First-principles data

HSE06 run on orthorhombic AlO4W (space group No. 65) finished: average volume per atom = 10 Å^3/atom [expt.: AlO4W (C2/m): volume = 9.78 Å³/atom (diffraction)]
PBEsol+DMFT run on monoclinic Co3FePd2 (space group No. 10) finished: largest lasting magnetic moment of any d shell in the paramagnetic regime = 2.351 Bohr magnetons, largest instantaneous d-shell magnetic moment = 2.663 Bohr magnetons
GGA-PBEsol run on hexagonal CuPZn (space group No. 189) finished: average volume per atom = 14 Å^3/atom
GGA-PBEsol run on hexagonal CMoNNb (space group No. 187) (remark: without LO-TO splitting) finished: highest-frequency Γ mode without LO–TO splitting = 663 cm-1